First-principles data

We ran PBEsol on rhombohedral BeZnSeTe (space group No. 160) (remark: without LO-TO splitting) and found that its highest Γ-point phonon frequency is 467 1/cm.
We ran r2SCAN on hexagonal Co₂OS (space group No. 187) (remark: without LO-TO splitting) and found that its highest Γ-point phonon frequency is 415 1/cm.
We ran r2SCAN on B32 LiIn (remark: without LO-TO splitting) and found that its highest Γ-point phonon frequency is 281 1/cm.
We ran LDA on trigonal Cd₂SSe (space group No. 156) (remark: without LO-TO splitting) and found that its highest Γ-point phonon frequency is 273 1/cm.
When tetragonal RuFe₂Co (space group No. 123) is calculated with SevenNet-0 (machine-learned potential) (remark: doubtful: it relaxed to a cell whose proportions differ from the given one's by over 8%; without LO-TO splitting), the highest Γ-point phonon frequency is 272 1/cm.
We ran PET-MAD-S 1.6 (machine-learned potential) on Sb3Se2S (space group P-3m1) (remark: without LO-TO splitting) and found that its highest Γ-point phonon frequency is 197 1/cm.
When orthorhombic MgCuO₂ (space group No. 31) is calculated with SevenNet-0 (machine-learned potential) (remark: without LO-TO splitting), the highest Γ-point phonon frequency is 508 1/cm.
When NiSi3P4 (space group I-42m) is calculated with r2SCAN (remark: without LO-TO splitting), the highest Γ-point phonon frequency is 508 1/cm.
We ran SevenNet-0 (machine-learned potential) on trigonal lanthanum lutetium oxide (space group No. 156) (remark: without LO-TO splitting) and found that its highest Γ-point phonon frequency is 516 1/cm.
When trigonal zinc silicon nitride (space group No. 156) ((0001) in-plane biaxial strain of +1.5%) is calculated with PET-OMat-S (machine-learned potential) (remark: without LO-TO splitting), the highest Γ-point phonon frequency is 982 1/cm.
We ran AM05 on Pd3Si2 (space group P-6m2) (remark: without LO-TO splitting) and found that its highest Γ-point phonon frequency is 404 1/cm.
When monoclinic LaLuF₆ (space group No. 10) is calculated with PBEsol (remark: without LO-TO splitting), the highest Γ-point phonon frequency is 448 1/cm.
We ran PBEsol on trigonal silicon disulfide (space group No. 152) (remark: without LO-TO splitting) and found that its highest Γ-point phonon frequency is 534 1/cm. Experiment gives SiS2 (bulk chain structure of edge-sharing tetrahedra, Ibam) a highest zone-centre phonon of 630 cm⁻¹ (Raman).
When monoclinic Mo₂F₅ (space group No. 15) is calculated with PET-OMat-S (machine-learned potential) (remark: not the ground state; doubtful: it relaxed to a cell whose proportions differ from the given one's by over 8%; without LO-TO splitting), the highest Γ-point phonon frequency is 565 1/cm.
When B2 PdZn is calculated with PBEsol (remark: without LO-TO splitting), the highest Γ-point phonon frequency is 202 1/cm.
We ran PBEsol on rutile germania (space group No. 136) (-1.2% uniaxial deformation along [001]) (remark: without LO-TO splitting) and found that its highest Γ-point phonon frequency is 820 1/cm. Experiment gives unstrained GeO2 (rutile-type, P42/mnm) a highest zone-centre phonon of 873 cm⁻¹ (300 K, micro-Raman spectroscopy).
We ran SevenNet-0 (machine-learned potential) on B2 CoGa ((110) in-plane biaxial strain of +1%) (remark: without LO-TO splitting) and found that its highest Γ-point phonon frequency is 198 1/cm.
We ran PBEsol on rhombohedral GaAl₃O₆ (space group No. 148) ((0001) in-plane biaxial strain of +1%) (remark: without LO-TO splitting) and found that its highest Γ-point phonon frequency is 690 1/cm.
When trigonal Cu₂InGaO₄ (space group No. 164) ((10-10) in-plane biaxial strain of +0.8%) is calculated with PET-OMat-S (machine-learned potential) (remark: without LO-TO splitting), the highest Γ-point phonon frequency is 673 1/cm.
When rhombohedral Y₃Sc₄N₇ (space group No. 166) (R-3m configuration, 43% heteroatomic pairs) is calculated with MACE-MPA-0+D3(BJ) (machine-learned potential) (remark: without LO-TO splitting), the highest Γ-point phonon frequency is 626 1/cm.
We ran EAM (force field) on L12 Ni3Pt (space group Pm-3m) (remark: without LO-TO splitting) and found that its highest Γ-point phonon frequency is 287 1/cm.
We ran PET-OMat-S (machine-learned potential) on MgMn6Ga3As3 (space group P-6m2) (remark: without LO-TO splitting) and found that its highest Γ-point phonon frequency is 323 1/cm.
When TaMoCo2 (space group Cmmm) (+1.2% shear strain between [001] and [100]) is calculated with PET-OMat-S (machine-learned potential) (remark: without LO-TO splitting), the highest Γ-point phonon frequency is 242 1/cm.
We ran r2SCAN on Ni3Ga (space group Pm-3m) (remark: without LO-TO splitting) and found that its highest Γ-point phonon frequency is 288 1/cm.